Calculated properties

At the DFT (PBEsol) level, Si₄Ge₃Sn in #156 shows an E_f of 0.07 eV per atom. According to DFT (PBEsol), a (001) slab of Al₅GaTi₆ in #12 (slab thickness = 17.8 Å) has an electronic density of states near the Fermi level (within about 0.2 eV) of 0.932 states/eV per atom. According to DFT (PBEsol), a (112̄0) slab of Cu₂TeSe in #187 (slab thickness = 6.1 Å) (remark: doubtful: it includes the strain energy of another functional's geometry) has a surface energy of 0.69 J/m^2. At the HSE06 hybrid DFT level, a free-standing 2D crystal of boron nitride in #187 (2 ML) (remark: doubtful) shows a CBM depth below vacuum of 0.97 eV. As measured, BN (cubic, F-43m) has an electron affinity of -0.3 eV. According to MACE-MPA-0+D3(BJ) (machine-learned potential), Zn₄CdSe₅ in #119 has an E_f of -0.66 eV per atom. According to DFT (PBEsol), Nb(V) (14-fold site) in V₅B₂Si T2 phase (5% Nb doping) has an electronic density of states near the Fermi level (within about 0.4 eV) of 0.481 states/eV per atom. At the PET-OMat-S (machine-learned potential) level, CrMoO6 in Pmc21 (remark: doubtful: it relaxed to a cell whose proportions differ from the given one's by over 8%) shows a G_Hill of 8.08 GPa, a Young's modulus E in the Hill approximation of 19.17 GPa and a maximum zone-centre vibrational frequency of the computational cell of 1062 cm⁻¹. At the DFT-LDA level, a free-standing 2D crystal of beta-molybdenum ditelluride (2 ML) shows an electron work function of 4.72 eV. Experiment gives MoTe2 (1T' (monoclinic), P21/m) a work function of 4.5 eV (film, UPS).